First-principles data

r2SCAN predicts that ThNiSi (P63/mmc) has a mass density of 9.07 g/cm³, a ΔE vs. competing phases of 12 meV/atom, an energy of cohesion of 5.91 eV atom⁻¹ and a D(EF) of 0.71 per eV per atom.
r²SCAN, quasi-harmonic to first order predicts that half-Heusler YPdSb (F-43m) has an αV/3 at 300 K (r2SCAN) of 10.8 ×10⁻⁶ K⁻¹, a mean αL (r²SCAN, 300–1000 K) of 11.1 ×10⁻⁶ K⁻¹, a thermodynamic Gruneisen parameter γth at T = 300 K from the r2SCAN meta-GGA of 1.82 and an isochoric temperature derivative of pressure at 300 K from r2SCAN of 3.06 MPa/K.
r2SCAN gives Cs4Na3Ac7O14 (R-3m) an ε∞ of 3.63, a min ω_opt(Γ) of 11 cm^-1, a wavenumber of the highest vibrational mode at the Brillouin zone center with TO–LO splitting of 448 cm^-1, a mean infrared-active phonon frequency of 133 cm^-1 and an ionic contribution to the static dielectric constant of 16.5.
r²SCAN+U+rVV10 predicts that SrMnBr4 (P2/m) has an electron effective mass for density of states calculations of 0.67 m0, a minimum interband spacing to the next-higher band over near-edge electron states of 0.27 eV, a smallest principal value of the conduction-band effective mass tensor of 0.41 m0, a m*e along the heaviest axis of 1.36 m0, a vertical energy gap from the conduction band edge to the next band up of 0.31 eV and a hole DOS mass of 10.54 m0.
r²SCAN+rVV10 predicts that BaHf(BO3)2 (R-3) (remark: without LO-TO splitting) has a maximum zone-center phonon frequency (no LO-TO splitting) of 1269 cm^-1.
r2SCAN predicts that LiHgGaF6 (P-31c) has a calculated min. direct gap of 3.34 eV.
r²SCAN+rVV10 gives LuSBr (Pmmn) a volume per atom of 27.5 Å3/atom.
r2SCAN gives BeTiO3 (R-3c) a magnetic moment per atom of 0.00 Bohr magnetons per atom.
r2SCAN gives Sc2(CN2)3 (C2/m) a ΔEf of -0.86 eV atom⁻¹.
r2SCAN gives ErNb4C5 (I4/m) a ΔEf of -0.61 eV atom⁻¹.
r²SCAN+rVV10 predicts that K2YScSe4 (P2/m) has a mass density of 4.04 g/cm³, a ΔE vs. competing phases of 10 meV/atom and an energy of cohesion of 4.62 eV atom⁻¹.
r2SCAN predicts that anatase IrO2 (I41/amd) has a volume per atom of 12.1 Å3/atom. In the lab, IrO2 (P42/mnm) shows a volume of 10.68 Å³/atom (diffraction).
r2SCAN gives NaH (P63/mmc) a mass density of 1.43 g/cm³, a ΔE vs. competing phases of 58 meV/atom and an energy of cohesion of 1.94 eV atom⁻¹. Measurements on NaH (Fm-3m) find a cohesive energy of 91.8 kcal/mol (298 K). Measurements on NaH (rock-salt, Fm-3m) find a density of 1.4 g/cm³.
r2SCAN gives Si6XeO12 (R-3) a magnetic moment per atom of 0.00 Bohr magnetons per atom.
a learned potential, harmonic, on a structure that the potential relaxed and DFT didn't predicts that Pd3Hg2 (I4/mmm) has a wavenumber of the lowest-lying q = 0 optical phonon computed with an ML potential (negative for an unstable mode) of 78 cm^-1, a MLIP highest zone-center phonon frequency without the non-analytical correction of 186 cm^-1, a MLIP-predicted frequency of the softest cell-doubling mode (negative for an unstable mode) of 36 cm^-1, an imaginary soft-mode frequency from an ML potential (most negative value, 0 if none) of 0 cm^-1, a MLIP maximum phonon frequency of 192 cm^-1 and an average phonon frequency from a machine-learning interatomic potential of 118 cm^-1.
r²SCAN+rVV10 gives RbNaBr2 (R-3m) a volume per atom of 32.3 Å3/atom.
rev-vdW-DF2 gives SnClF (Pnma) a ΔEf of -1.80 eV atom⁻¹.
PBEsol predicts that Ta3CAs2 (P63/mmc) has a magnetic moment per atom of 0.00 Bohr magnetons per atom.
r²SCAN+rVV10 predicts that RbIF2 (C2/m) has a magnetic moment per atom of 0.00 Bohr magnetons per atom.
r2SCAN gives pyrochlore NaSbO3 an ε(0) of 10.0.
r²SCAN+rVV10 gives AgSnP2Se6 (C2) a magnetic moment per atom of 0.00 Bohr magnetons per atom.
r²SCAN+rVV10 gives KAsH2 (P21) a calculated band gap Eg of 2.22 eV.
r2SCAN gives MgTaC2 (R-3m) a magnetic moment per atom of 0.00 Bohr magnetons per atom.
r2SCAN predicts that hexagonal TiB2 has a mass density of 4.52 g/cm³, an energy of cohesion of 6.80 eV atom⁻¹ and a D(EF) of 0.124 per eV per atom. In experiments on TiB2 (P6/mmm), the density is 4.5 g/cm³ (whisker) and the cohesive energy is 445 kcal/mol (derived from formation enthalpy at 298 K).
r²SCAN+D4 predicts that ZrNF (R-3m) has a mass density of 5.21 g/cm³ and a ΔE vs. competing phases of 126 meV/atom.
a learned potential, quasi-harmonic to first order, on a structure that the potential relaxed and DFT didn't gives Cr8Al3B6 (Cmmm) an average linear thermal expansion coefficient at 300 K (machine-learning potential) of 7.4 ×10⁻⁶ K⁻¹, a mean linear thermal expansion coefficient from 300 to 1000 K predicted by a machine-learning potential of 8.9 ×10⁻⁶ K⁻¹, a Grüneisen parameter γ at 300 K (MLIP) of 1.38, an αV KT (300 K, ML potential) of 4.19 MPa/K, an αa(300 K) from a machine-learned interatomic potential of 6.2 ×10⁻⁶ K⁻¹ and a linear thermal expansion coefficient along the b axis at 300 K from a machine-learned potential of 8.2 ×10⁻⁶ K⁻¹.
HSE06 gives YAuO2 (P63/mmc) a calculated band gap Eg of 3.62 eV.
a learned potential, which relaxed it where DFT didn't gives ReTcZn (P-3m1) an equilibrium volume predicted by a machine-learned interatomic potential of 14.43 Å3/atom, a formation energy ΔEf predicted by a machine-learned interatomic potential (MLIP) for its own relaxed structure of -0.012 eV atom⁻¹ and an energy above hull (E_hull) from relaxation with only a machine learning interatomic potential of 38 meV/atom.
the learned potential PET-MAD, at its own relaxed structure and not DFT's gives BeThN2 (C2/m) an equilibrium volume predicted by a machine-learned interatomic potential of 14.98 Å3/atom, a formation energy ΔEf predicted by a machine-learned interatomic potential (MLIP) for its own relaxed structure of -1.440 eV atom⁻¹ and an energy above hull (E_hull) from relaxation with only a machine learning interatomic potential of 152 meV/atom.
Boltzmann equation in PET-OMat, on a structure that the potential relaxed and DFT didn't gives Rb2ThO3 (C2/m) (temperature: 300) a MLIP-BTE fraction of phonon thermal conductivity arising from intermode tunneling at 300 K of 19 %, a four-phonon scattering fraction for heat-carrying phonons at 300 K (BTE, MLIP) of 14 % and a mean free path above which phonons carry half of the heat at 300 K (Boltzmann transport, machine-learned potential) of 4.2 nm.
r2SCAN gives ThAu3 (P63/mmc) a ħω_p (r²SCAN) of 4.41 eV, a line resistivity at 8 nm linewidth and 300 K (square cross-section, r2SCAN) of 44.3 uOhm cm, a Ziman resistivity ρe-ph at T = 77 K (r²SCAN) of 10.40 uOhm cm, a phonon-limited temperature coefficient of resistivity α (r2SCAN, 300 K) of 0.34 % per K, a Drude momentum relaxation time at T = 300 K calculated with r²SCAN of 5.7 fs and a ρ_max/ρ_min over crystal directions of 1.61.
r²SCAN+rVV10 gives CsBr2Cl (P2/m) a mass density of 3.75 g/cm³ and an energy of cohesion of 2.45 eV atom⁻¹.